Calculated properties

cubic BaMoO3 was studied in PBE, where its DOS within ~0.2 eV of E_F equals 0.396 states/eV per atom.
Within PET-OMAD-S (machine-learned potential), Zr2Nb3N5 (R-3m, #166) is found to have an elastic tensor component C44 of 189.0 GPa, a polycrystalline Poisson's ratio ν (Hill average) of 0.293, a speed of sound (longitudinal, polycrystalline) of 7.327 km s⁻¹, a transverse elastic wave velocity in the polycrystal of 3.966 km s⁻¹ and a Debye temperature from elastic constants of 593.0 K.
Within revPBE, InAl2Sb3 (Cm, #8) (Cm ordering, 44% unlike pairs) (remark: doubtful: it includes the strain energy of another functional's geometry) is found to have an enthalpy of formation of -0.16 eV per atom.
A 2D form of SnO2 was studied in PBE, where its calculated bandgap energy equals 2.60 eV.
Within PBEsol, Y2PCl3 (P4/mmm, #123) ((100) plane strained biaxially by -1.5%) is found to have a unit cell dimension c of 5.144 Å, a mass density of 3.449 g/cm³, a mean nearest-neighbour (NN) spacing of 2.612 Å, a minimum first-shell distance around Cl of 2.572 Å, a maximum distance from Cl to its first-shell neighbors of 2.739 Å and a lattice strain perpendicular to the (100) planes of 0.271 %.
As measured, Pt (Fm-3m) has a bulk modulus of 288.4 GPa (extrapolated to 0 K). Within PBEsol, Pt (Fm-3m, #225) is found to have a bulk modulus of 290 GPa.
Hf2ZrC3 (Cmmm, #65) was studied in SevenNet-l3i5 (machine-learned potential), where its energy difference ΔE with respect to the I4/mmm ordered configuration equals 1.877 meV/atom.
A 2D form of ordered MoS0.25Se0.25Te1.5 (-3% equibiaxial in-plane strain) was studied in r²SCAN (remark: doubtful), where its WF equals 4.70 eV.
Within MACE-MPA-0 (machine-learned potential), MgTi2O4 (Fd-3m, #227) ((001) plane strained biaxially by +2%) is found to have a ΔE vs. the undeformed cell of 5.295 meV/atom and an average in-plane stress (tensile positive) of 3.681 GPa.
CoPtCu2 (Cmmm, #65) was studied in PBE, where its DOS within ~0.2 eV of E_F equals 1.122 states/eV per atom, its average Fermi velocity equals 2.687 10⁵ m/s, its spin polarization near E_F equals -70.55 %, its largest single-site spin moment (m_max) equals 1.832 μB, its intraband plasma frequency ω_p (isotropic average) equals 5.590 eV and its direction-averaged ρλ equals 7.568 10⁻¹⁶ Ω m².
ScAu2FeO4 (C2/m, #12) ((001) plane strained biaxially by -1%) was studied in PBE0, where its calculated bandgap energy equals 2.04 eV.
Experimentally, VN (B1, Fm-3m) has a bulk modulus of 268 GPa (film on MgO substrate, may not reflect bulk value). rock-salt VN was studied in PBE, where its bulk modulus equals 319 GPa.
Within PET-OMat-S (machine-learned potential), 51R-SiC ((0001) plane strained biaxially by +1.6%) is found to have a ΔE vs. the undeformed cell of 9.151 meV/atom and an average in-plane stress (tensile positive) of 8.461 GPa.
TiWAl (P-6m2, #187) (under 2.5 GPa pressure) was studied in PBEsol, where its change in cell volume equals -1.413 %.
InBNP (P3m1, #156) was studied in r²SCAN+rVV10, where its DOS within ~0.2 eV of E_F equals 0.339 states/eV per atom.
Measurements on unstrained AlBO3 (R-3c) find a volume of 7.91 Å³/atom (diffraction). Within PET-OMat-S (machine-learned potential), calcite-type AlBO3 ((0001) plane strained biaxially by +3%) is found to have a V/N of 8.5 A^3/atom.
Within MACE-MPA-0 (machine-learned potential), Al3V3N8 (P-6, #174) (-0.8% strain applied along the [1-100] axis) is found to have a ΔE vs. the undeformed cell of 0.216 meV/atom and a uniaxial stress (+ tensile, − compressive) of -0.659 GPa.
Within MEAM (force field), Co2Ni5 (Immm, #71) (+2% uniaxial deformation along [100], cell otherwise fixed) is found to have a ΔE vs. the undeformed cell of 4.279 meV/atom and a uniaxial stress (+ tensile, − compressive) of 6.055 GPa.
Experiment gives unstrained SrTiO3 (cubic perovskite, Pm-3m) a smallest direct gap of 3.77 eV (single crystal, 300 K, spectroscopic ellipsometry). Within GW (G0W0 from PBE), cubic SrTiO3 (Pm-3m, #221) ((110) plane strained biaxially by -1.2%) is found to have a calculated smallest direct gap of 3.532 eV.
Ba2ZrPbO6 (P4/mmm, #123) was studied in PBE, where its V/N equals 15.8 A^3/atom.
GaBPSb (R3m, #160) was studied in PBEsol, where its mass density equals 5.425 g/cm³, its mean nearest-neighbour (NN) spacing equals 2.184 Å, its a-axis lattice constant equals 3.167 Å, its unit cell dimension c equals 24.65 Å and its average distance from the B site to its 4 nearest neighbors equals 2.032 Å.
Within PBE+D3(BJ), ordered W0.75Mo0.25SeTe (Pmm2, #25) ((010) plane strained biaxially by +1.5%) (remark: doubtful) is found to have an effective mass of electrons of 0.48 m₀.
ZrSnHf2Si2O12 (C2, #5) (-1% strain applied along the [010] axis) was studied in LDA (remark: doubtful), where its hole effective mass m_h* harmonically averaged over directions equals 3.485 m₀.
Within MACE-MPA-0 (machine-learned potential), InScO3 (P63/mmc, #194) is found to have a softest optical mode frequency at q = 0 (negative if unstable) of 67.32 cm-1.
Within MACE-MPA-0 (machine-learned potential), ordered In0.125Ga0.875P0.625As0.375 (Cm, #8) is found to have a polycrystalline shear modulus in the Voigt-Reuss-Hill approximation of 39.51 GPa, a Young's modulus (Voigt–Reuss–Hill average) of 100.8 GPa, a polycrystalline Poisson's ratio ν (Hill average) of 0.276, a Vickers hardness H_V from an empirical formula of 5.966 GPa, a speed of sound (longitudinal, polycrystalline) of 5.317 km s⁻¹ and a transverse elastic wave velocity in the polycrystal of 2.957 km s⁻¹.
Experimentally, CdIn2Te4 (I-4) has a band gap of 1.15 eV (indirect). Within HSE06, defect chalcopyrite CdIn2Te4 is found to have a calculated bandgap energy of 1.55 eV.
Within PBEsol, LiAgClBr (P4/mmm, #123) ((100) plane strained biaxially by -2.4%) is found to have a ΔE vs. the undeformed cell of 4.658 meV/atom and an average in-plane stress (tensile positive) of -1.494 GPa.
Measurements on BP (F-43m) find a shear modulus of 136 GPa and a Young's modulus of 362 GPa (polycrystal, nanoindentation). wurtzite BP (P63mc) was studied in r²SCAN, where its polycrystalline shear modulus in the Voigt-Reuss-Hill approximation equals 175.9 GPa, its Young's modulus (Voigt–Reuss–Hill average) equals 392.7 GPa, its elastic tensor component C11 equals 430.5 GPa, its elastic tensor component C12 equals 57.07 GPa and its elastic tensor component C13 equals 19.60 GPa.
Sr2OsO2S2 (Imm2, #44) was studied in r²SCAN (remark: doubtful: it includes the strain energy of another functional's geometry), where its enthalpy of formation equals -1.69 eV per atom.
Within rev-vdW-DF2, CrNbS2Se2 (P2/m, #10) (-2.4% strain applied along the [010] axis) is found to have a V/N of 19.3 A^3/atom.
Hf3ZrCN3 (R3m, #160) (-0.5% strain applied along the [0001] axis) was studied in PBE, where its a-axis lattice constant equals 3.244 Å, its unit cell dimension c equals 31.59 Å, its mass density equals 11.78 g/cm³, its mean nearest-neighbour (NN) spacing equals 2.267 Å, its minimum first-shell distance around Zr equals 2.303 Å and its maximum distance from Zr to its first-shell neighbors equals 2.353 Å.
In the lab, CuAlS2 (I-42d) shows a volume of 18.38 Å³/atom (diffraction). CuAlS2 (R3m) was studied in PBE, where its V/N equals 19.1 A^3/atom.